First-principles data

Formula  Symmetry  Case  Theory  Remark  Result  measured
cubic Be2Ge  Fm-3m, #225  -  rSCAN  doubtful: it includes the strain energy of another functional's geometry  formation energy 0.2 eV per atom  -
beta-molybdenum digermanide  -  +2.4% biaxial strain in the (100) plane  GW (G₀W₀@PBEsol)  -  computed E_gap 0.0 eV  unstrained MoGe2 (phase not stated): band gap 0 eV (metallic, no gap)
tetragonal BaSrYNbO6  I-4, #82  -  HSE06  doubtful  CBM effective mass 0.82 m0  -
monoclinic Ir2NiCu2Al5  Cm, #8  -  PBEsol  -  density of electronic states g(E) within roughly 0.2 eV on either side of the Fermi level 0.399 states/eV per atom  -
CuVF6  R-3  -  CHGNet 0.3.0 (machine-learned potential)  -  V/N 13 Å3/atom  -
tetragonal YIr2Ge2  P4/nmm, #129  -  HSE06  -  density of electronic states g(E) within roughly 0.2 eV on either side of the Fermi level 0.361 states/eV per atom  -
rhombohedral HfZr4CN4  R3m, #160  +1.5% uniaxial strain along [1-100], other dimensions held  r²SCAN  -  computed E_gap 0.0 eV  -
NbCo3Ti2  P4/mmm  -  MACE-MPA-0 (machine-learned potential)  -  lowest q = 0 optical phonon frequency ν_opt (minus sign if imaginary) 90.01 cm-1  -
hexagonal BaAg2Ga3  P6/mmm, #191  -  PET-OMAD-S (machine-learned potential)  -  C44 30.22 GPa; polycrystalline Poisson's ratio ν (Hill average) 0.286; longitudinal wave speed c_L in a polycrystal 3.677 km/s; v_t (polycrystal) 2.014 km/s; θ_D^el 243.7 K  -
Ba4As2S  Fd-3m  -  r²SCAN  -  hole conductivity effective mass (directional harmonic mean) 1.653 m0; G_H 6.70 GPa; E_Hill 18.60 GPa; C11 32.99 GPa; C12 25.32 GPa  -
InAlTe2  Pnma  -  HSEsol  -  computed minimum direct band gap 0.335 eV  -
Sr3Ru2S7  I4/mmm  -  MACE-MPA-0 (machine-learned potential)  -  C44 17.46 GPa; polycrystalline Poisson's ratio ν (Hill average) 0.378; longitudinal wave speed c_L in a polycrystal 4.481 km/s; v_t (polycrystal) 1.986 km/s; θ_D^el 239.1 K  -
monoclinic Cd5SSeTe3  Cm, #8  +3% biaxial strain in the (001) plane  HSE06  -  computed minimum direct band gap 1.274 eV; strain energy 7.688 meV/atom; avg. in-plane stress (+ = tension) 1.347 GPa  -
Ca4Ag3Ge  R-3m  -  r²SCAN  -  formation energy -0.4 eV per atom  -
tetragonal CaZn3In  I4mm, #107  -  MACE-MPA-0 (machine-learned potential)  -  V/N 21 Å3/atom  -
tetragonal LaAgTiO4  P4/nmm, #129  -  PET-OMAD-S (machine-learned potential)  -  V/N 13 Å3/atom  volume 13.31 Å³/atom (diffraction)
hexagonal Zr3N  P6322, #182  -  SevenNet-0 (machine-learned potential)  -  G_H 41.38 GPa; E_Hill 112.7 GPa; C11 189.1 GPa; C12 105.2 GPa; C13 112.9 GPa; C33 187.0 GPa  -
orthorhombic NbTiSe4  Cmmm, #65  -  r2SCAN+rVV10  -  density of electronic states g(E) within roughly 0.2 eV on either side of the Fermi level 0.542 states/eV per atom  -
rhombohedral Al3B4N6As  R3m, #160  +1.6% biaxial strain in the (0001) plane, other dimensions held  r²SCAN  -  spectral reflectance at 589 nm 13.17 %; index of refraction at 589 nm 2.138; optical extinction coefficient at a wavelength of 589 nm 0.044; index of refraction at 193 nm 2.901; optical extinction coefficient at a wavelength of 193 nm 0.978  -
β-Ge3N4  P63/m  +2.4% shear strain between [1-100] and [11-20]  DD-r2SCANH  -  computed E_gap 4.4 eV  -
hexagonal Cs2WO3  P-62c, #190  -  HSEsol  -  computed minimum direct band gap 3.473 eV  -
cubic Au2ZnIn3  Pn-3m, #224  -  HSE12s  -  density of electronic states g(E) within roughly 0.4 eV on either side of the Fermi level 0.315 states/eV per atom  -
C15Bi2O15W3  P-1  at 1.5 GPa  r2SCAN+rVV10  -  V/N 15 Å3/atom  C15Bi2O15W3 (P-1) at ambient pressure: volume 17.61 Å³/atom (diffraction)
orthorhombic Fe12GaGe3  Imm2, #44  spins ferromagnetic  r²SCAN  -  net magnetization 1.8 μ_B/atom  -
orthorhombic VRe  Imma, #74  -  SCAN  doubtful: it includes the strain energy of another functional's geometry  formation energy -0.5 eV per atom  -
triclinic C4H6O2S2  P-1, #2  -  r2SCAN+D3(BJ)  doubtful  CBM effective mass 3.93 m0  -
LuCuHgAs2  P3m1  -  HSEsol  -  computed E_gap 0.2 eV  -
A15 elemental tantalum  -  -  PBEsol  -  bulk modulus K 207 GPa  Ta (Im-3m): bulk modulus 200 GPa
trigonal YGeTaO6  P-31c, #163  on the lattice of YTiTaO6  PBEsol  -  bulk modulus K 153 GPa  -
Ba2Pd2SeS3  P-1  -  HSE12  doubtful: it includes the strain energy of another functional's geometry  E − E(Pm ordering) -3.696 meV/atom  -
orthorhombic Mn3NP  Cmcm, #63  no spin  HSE12  -  computed E_gap 0.0 eV  -
EuPd3B  Pm-3m  -  PBEsol  -  V/N 16 Å3/atom  volume 14.78 Å³/atom (diffraction)